According to B3PW91, tetragonal In2GaAlN4 (P-4m2, #115) has a calculated energy band gap of 2.10 eV.
At the PBE+D3(BJ) level, monoclinic InSe (C2/m) (+3.6% biaxial strain in the (001) plane, other dimensions held) shows a calculated energy band gap of 0.38 eV. Experimentally, unstrained InSe (ε and β) has a band gap of 1.25 eV (298 K, direct, approximate).
At the hybrid DFT (HSE06) level, a two-dimensional structure of CoPd5Br2 shows a calculated energy band gap of 0.00 eV.
According to DFT (PBE), trigonal BaNa2S2 (P-3m1, #164) (on the lattice of BaAg2S2) has a calculated energy band gap of 3.08 eV.
According to HSE06@PBE, trigonal GaBP2 (P3m1, #156) has a calculated energy band gap of 1.07 eV.
According to mBJ, orthorhombic HfTeO4 (Cmmm, #65) has a calculated energy band gap of 1.99 eV.
According to PBE+D3(BJ), SrCaPI (Pmm2) has a calculated energy band gap of 0.76 eV.
At the PW91 level, cubic ZrNbF6 (Fm-3m, #225) (+3% biaxial strain in the (001) plane, other dimensions held) shows a calculated energy band gap of 0.00 eV.
At the DFT (LDA) level, La2ScAlO6 (C2/m) (+3% biaxial strain in the (100) plane) shows a calculated energy band gap of 3.67 eV.
At the HSE06@PBE level, hexagonal lanthana (+3% uniaxial strain along [11-20], other dimensions held) shows a calculated energy band gap of 5.59 eV. When unstrained La2O3 (P-3m1) is measured, the band gap is 5.4 eV (single crystal, optical absorption edge).
At the hybrid DFT (HSE06) level, hexagonal MgS (magnesium sulphide) (P63mc, #186) (started as P63mc) shows a calculated energy band gap of 4.56 eV.
At the hybrid DFT (HSE06) level, a two-dimensional structure of GeO (germanium(II) oxide) shows a calculated energy band gap of 3.28 eV.